At the DFT-r2SCAN level, a tetragonal ErTiGe(100) slab in P4/nmm, #129 (terminated by ErTiGe over ErTiGe) shows a surface energy of 1.69 J/m2.
At the r2SCAN+rVV10 level, InGeS3 in P-31m shows an energy above hull of 6 meV/atom, a cohesive energy of 3.76 eV/atom and a density of 4.19 g/cm³.
According to DFT-r2SCAN, a triclinic CeHf₃O₈(102) slab in P-1, #2 (terminated by CeHfO₆ over 2 Hf, from the bulk band edges) has an ionization potential of 6.16 eV.
According to DFT-r2SCAN, a tetragonal MnAu₂(001) slab in I4/mmm, #139 (terminated by Au over Mn) has a tensile surface stress averaged over directions of 1.9 N/m.
According to DFT-r2SCAN, an orthorhombic Mg₂CdS₃(132) slab in Fdd2, #43 (terminated by Mg₂CdS₃ over Mg₂CdS₃, from the bulk band edges) has an electron affinity of 3.58 eV.
At the DFT-HSE06 level, the complex formed by an oxygen atom occupying an arsenic lattice site and an arsenic antisite on the gallium site in ZB gallium(III) arsenide shows a metastable transition level above valence band (0/-1) of 1.04 eV and a metastable transition level below conduction band (0/-1) of 0.31 eV.
At the r2SCAN+U level, a cubic Er₂Mn₂O₇(211) slab in Fd-3m, #227 (terminated by half a plane of ErMn over 2 O) (remark: 4f moments left out) shows a moment within spheres of topmost atoms (Mn) of 3.12 μB.
According to DFT-r2SCAN, a tetragonal Nb₂RuPtSn₂(101) slab in I-42d, #122 (terminated by half a plane of Pt over NbSn and Pt, from the bulk band edges) has an electron affinity of 4.02 eV.
At the r2SCAN with HSE06 band edges level, Mg on La's site in LaSiBO5 in P31 (remark: further charges may be stable) shows a transition level above valence band (0/-1) of 1.65 eV and a transition level below conduction band (0/-1) of 5.52 eV.
At the DFT-r2SCAN level, a dilute oxygen atom occupying a boron lattice site in hexagonal Ru₂B₃ in P6₃/mmc, #194 (remark: with a chemical potential of -0.36 eV for the replaced atom) shows a heat of solution from its element of 1.41 eV.
According to r2SCAN+rVV10, a triclinic C₂H₅KN₃O₃PS₂(010) slab in P-1, #2 (terminated by H over HO) has an outer atoms move out from slab middle (H) of -0.23 Å.
According to DFT-r2SCAN, Ga and V on each other's sites in monoclinic gallium orthovanadate (GaVO₄) in C2/m, #12 (charge: 0) has an energy to exchange two nearby atoms of 1.42 eV.
At the r2SCAN+rVV10 with HSE06 band edges level, a dysprosium self-interstitial in rhombohedral TlDySe₂ in R-3m, #166 (remark: 4f levels left out) shows a transition level above valence band (0/-1) of 1.48 eV and a transition level below conduction band (0/-1) of 0.22 eV.
According to r2SCAN with HSE06 band edges, hydrogen at an interstitial site in triclinic ZnTaO₃F in P-1, #2 (in the growth that favours it most) has a formation energy with Fermi level in mid gap of 0.47 eV.
At the DFT-r2SCAN level, a rhombohedral Hf₃TiN₄(0001) slab in R-3m, #166 (terminated by half a plane of Ti over N) shows a surface energy of 2.78 J/m2.
According to DFT-HSE06, aluminum at an interstitial site in rutile (titania) has a transition level above valence band (+3/+2) of 3.14 eV and a transition level below conduction band (+3/+2) of 0.26 eV.
At the DFT-r2SCAN level, the complex formed by fluorine at an interstitial site and a fluorine atom occupying an oxygen lattice site in monoclinic indium gallium zinc oxide (InGaZnO₄) in P2/m, #10 (an ordered alloy) shows a transition level above valence band (+1/0) of -0.13 eV.
According to DFT-HSE06, the (001) surface of BaBi2Ta2O9 in I4/mmm (ending in 2 O over Ta, from the bulk band edges) has an electron affinity of 3.83 eV.
At the r2SCAN with HSE06 band edges level, the bismuth vacancy in cubic Bi₃Al₅O₁₂ in Ia-3d, #230 (in the growth that favours it most) (remark: further charges may be stable) shows a formation energy with Fermi level in mid gap of -0.09 eV.
According to DFT-r2SCAN, trirutile zinc tantalate has a volume of 11.5 Å³/atom. Experimentally, ZnTa2O6 (Pbcn) has a volume of 11.32 Å³/atom (diffraction).
At the DFT-r2SCAN level, the (01-18) surface of Hf3NbC4 in R-3m (ending in Hf3NbC4 over Hf3NbC4) shows a work function of 3.72 eV.
At the DFT-HSE06 level, a tetragonal YCu₂O₄(211) slab in I4₁/a, #88 (terminated by O over YO₂, from the bulk band edges) shows an electron affinity of 4.69 eV.
According to DFT-r2SCAN, a cubic Mn₂VGe(110) slab in Fm-3m, #225 (terminated by Mn₂VGe over Mn₂VGe) has an outer atoms move out from slab middle (Mn) of 0.15 Å, an outer atoms move out from slab middle (V) of -0.18 Å and an outer atoms move out from slab middle (Ge) of -0.07 Å.
At the r2SCAN with HSE06 band edges level, lithium at an interstitial site in 2H-silver cobaltite (in the growth that favours it most) shows a formation energy with Fermi level in mid gap of 2.27 eV.